## Ag2 Cl6 Tl1 V1 in P1, #1
HSE06 results
sizes of the largest moments within atomic spheres (V): 1.76 μB

## C10H14CdN8O2 in P-1
r2SCAN+rVV10 results
electron mass (at 24° from b): 2.5 m_e
electron mass (at 18° from the normal to the bc plane): 3.5 m_e
electron mass (at 19° from [011]): 6.2 m_e

## Au1 N2 S1 Ti4 in P-6m2, #187
r2SCAN results
remark: metallic, and in good metals electrons carry most of the heat
bulk over shear modulus: 2.07
longitudinal sound speed: 6.54 km/s
transverse sound speed: 3.55 km/s
mean sound speed: 3.96 km/s
Debye temperature: 504 K
minimum lattice thermal conductivity: 1.4 W/(m K)

## Ge1 Mo1 V2 in P4₂/mmc, #131
r2SCAN results
wavelength (dip in reflectance): 420 nm
reflectance (dip in reflectance): 57 %

## Au1 Co1 Zn6 in P4/mmm, #123
r2SCAN results
resistivity times mean free path along worst axis: 41.0 ×10⁻¹⁶ Ω m²

## Ba7SrAu3 in P3m1
r2SCAN+rVV10 results
nearest neighbours (Sr–Au): 3.14 Å
nearest neighbours (Ba–Au): 3.23 Å

## AuCu3-type USn₃, 119Sn Mössbauer parameters
r2SCAN results
isomer shift against CaSnO3 or SnO2 (Sn): 2.32 mm/s
quadrupole splitting (Sn): -1.56 mm/s
field gradient Vzz (Sn): 18.8 ×10²¹ V/m²

## Bi2 K4 O5 in P-1, #2
r2SCAN results
distance to the next valence band: 0.01 eV

## O1 Rb5 Tl3 in Cmcm, #63
r2SCAN results
volume: 37.8 Å³/atom
experiment: volume = 36.78 Å³/atom (273 K, diffraction)

## Cr1 Mn1 O6 Te1 in C2/c, #15
r2SCAN+U results
nearest neighbours (Te–O): 1.89 Å
nearest neighbours (Cr–O): 1.95 Å
nearest neighbours (Mn–O): 2.01 Å

## F6 H8 N2 Ti1 in P-3m1, #164
r2SCAN+rVV10 shifted to the HSE06 gap results
onset of direct absorption at 1 per μm: 7.24 eV
computed onset above band gap: 0.05 eV
onset of direct absorption at 10 per μm: 7.30 eV
direct absorption at 589 nm: 0.00 per μm
efficiency of an ideal solar cell 0.5 μm thick by direct absorption: 0.0 %

## Rb2SiBr6 in Fm-3m
r2SCAN+rVV10 results
computed band gap: 1.81 eV

## Au1 Pd9 Te2 in P4/mmm, #123
r2SCAN results
states at the Fermi level per eV per atom of its element (Pd 4d): 0.54
states at the Fermi level per eV per atom of its element (Au 5d): 0.11
states at the Fermi level per eV per atom of its element (Te 5s): 0.040
states at the Fermi level per eV per atom of its element (Te 5p): 0.75

## As1 Bi2 Te1 in R-3m, #166
r2SCAN+rVV10 results
formation energy: -0.04 eV/atom

## SrCu(HF2)F4 in P-1
r2SCAN results
mean Bader charge (Sr): 1.77 e
mean Bader charge (Cu): 1.59 e
mean Bader charge (H): 0.74 e
mean Bader charge (F): -0.68 e

## Pt1 S1 Se1 in C2/m, #12
r2SCAN+rVV10 shifted to the HSE06 gap results
refractive index at 589 nm (perpendicular to the bc plane): 4.06
refractive index at 589 nm (along b): 5.21
refractive index at 589 nm (along c): 5.37